First-principles data

chalcopyrite cadmium germanium phosphide | r2SCAN meta-GGA | formation energy -0.17 eV per atom; vs lab value: formation enthalpy -97.2 kJ/mol, or -0.252 eV/atom
dimanganese trioxide (space group Pa3̄) | r²SCAN+U | magnetic moment 1.60 μB per atom
Th₂N₂Te (space group I4/mmm) | r²SCAN+rVV10 | volume 21.9 Å³ per atom; vs lab value: volume 21.81 Å³/atom (diffraction)
Pb₂ScOsO₆ (space group Ima2) | HSE06 hybrid DFT | calculated band gap 0.00 eV
NaGa3Si2N6 (space group P31m) | r2SCAN meta-GGA | formation energy -0.94 eV per atom
Al₂MoSe₄ (space group P1̄) | r²SCAN+rVV10 | magnetic moment 0.00 μB per atom
millerite (nickel monosulfide) | r2SCAN meta-GGA | volume 13.9 Å³ per atom; vs lab value: volume 13.96 Å³/atom (diffraction)
Mn₃Pd (space group P4̄m2) | PBEsol+DMFT at 600 K with a fixed double counting, paramagnetic | paramagnet's gap by DMFT 0.0 eV | largest instantaneous local moment along one axis by DMFT 3.86 μB | paramagnet's largest lasting local moment along one axis by DMFT 3.70 μB
TiTa₄Se₂S₆ (space group P6₃/mmc) | r²SCAN+rVV10 | calculated band gap 0.00 eV
Hf4Zr3GeO16 (space group I-4m2) | HSE06 hybrid DFT | formation energy -3.34 eV per atom
Fe4Co3Ni (space group P4/mmm) | PBEsol+DMFT at 600 K with a fixed double counting | magnetic ions' share of the states at the poorer edge of the gap by DMFT, taken as 0 if there is no gap or a wide band sets it 0.00 % | mean lasting moment of the Fe atoms by DMFT 2.40 μB
ferrous sulfide (space group I4̄m2) | r2SCAN meta-GGA | density 3.87 g/cm³ | cohesive energy 4.31 eV/atom; vs lab value: FeS (phase not stated): density 4.82 g/cm³, cohesive energy 792 kJ/mol (heats of formation)